Calculations on tetradymite (Bi2Te2S) (shear strain of +2.25% between the [1-100] and [0001] directions) with LDA yield an energy relative to the unstrained cell of 1.162 meV/atom and a shear stress of 0.530 GPa. With PET-OMAD-S (machine-learned potential), we obtain for MgTiGa2 [P4/mmm] (-0.8% uniaxial strain along [001]) (remark: without LO-TO splitting) a highest zone-center phonon frequency of 313 cm⁻¹. With PBEsol, we obtain for Au2TiAl [P4/mmm] a density of states within about 0.2 eV of the Fermi level of 0.715 states/eV per atom, a spin polarisation near the Fermi level of -6.47 %, a largest spin moment on one atom of 0.475 μB, a Drude plasma energy (mean over directions) of 5.544 eV, a Drude plasma energy (in the basal plane) of 5.877 eV and a Drude plasma energy (along c) of 4.808 eV. With MACE-MPA-0 (machine-learned potential), we obtain for CuAlSnTe4 [I-4, #82] a formation energy of -0.28 eV per atom. With PBEsol+SOC, we obtain for Cs2KMoF6 [Fm-3m, #225] a theoretical band gap of 1.83 eV. Calculations on TiAuCl6 [P-1, #2] with LDA yield a net magnetic moment of 0.00 μB per atom. With optB86b-vdW, we obtain for Ga2Al2Te3Se3 [Cm, #8] a hole mass (harmonic mean over directions) of 0.352 m_e. With PBEsol, we obtain for defect chalcopyrite MnGa2S4 ((001) plane strained biaxially by +3%) a volume of 21.5 Å³ per atom. As measured, unstrained MnGa2S4 (C2/c) has a volume of 20.77 Å³/atom (diffraction). Calculations on YInSSe [R3m, #160] with mTASK yield a hole mass (harmonic mean over directions) of 0.310 m_e. Calculations on LaAuGa6 [P4/mmm, #123] ((100) plane strained biaxially by +2%) with r2SCAN-L yield a volume of 20.3 Å³ per atom. Calculations on CaPb2SnTe4 [P4/mmm, #123] ((001) plane strained biaxially by +2.4%) with r2SCAN (remark: doubtful) yield a mean electronic relative permittivity of 18.53 and a long-wavelength refractive index (mean over directions) of 4.305. With PET-OMAD-S (machine-learned potential), we obtain for SrP4 [P21/c] (remark: without LO-TO splitting) a highest zone-center phonon frequency of 459 cm⁻¹. Calculations on KSi [P3m1] with vdW-DF yield a formation energy of 0.00 eV per atom. Calculations on WPt2 [Immm] (at 4 GPa) with r2SCAN yield a volume of 15.0 Å³ per atom. With HSE06, we obtain for VMo [Fd-3m, #227] an elastic constant C44 of 5.01 GPa and a Poisson's ratio (Hill average) of 0.446. With PBEsol, we obtain for IrNi2MgB [P4/mmm, #123] a formation energy of -0.32 eV per atom. With revTPSS, we obtain for ScRhPt2 [P4/mmm] a volume of 15.2 Å³ per atom. With r2SCAN, we obtain for Ca4AlCo3O10 [Cm] a mean distance from Al to its 4 nearest neighbours of 1.772 Å and a mean distance from Co to its 4 nearest neighbours of 1.883 Å. Calculations on Al7P2As4Sb [R3m, #160] with r2SCAN yield a volume of 23.1 Å³ per atom. With PBEsol, we obtain for gamma-TeO2 [P212121, #19] (-1.2% strain applied along the [100] axis) a static dielectric constant of 18.1. As measured, unstrained TeO2 (P41212) has a static permittivity of 23.4 (single crystal, 298 K). With HSE06, we obtain for YMn2GeSi [I4mm] (remark: doubtful) a formation energy of -0.55 eV per atom. Calculations on NaLiO [F-43m, #216] with SOGGA yield a formation energy of -1.36 eV per atom. With r2SCAN+D4, we obtain for CdHgZn5S7 [R3m, #160] a theoretical smallest direct gap of 1.389 eV. With PET-MAD-S 1.6 (machine-learned potential), we obtain for Zr2NbAu [P4/mmm] (remark: without LO-TO splitting) a highest zone-center phonon frequency of 203 cm⁻¹.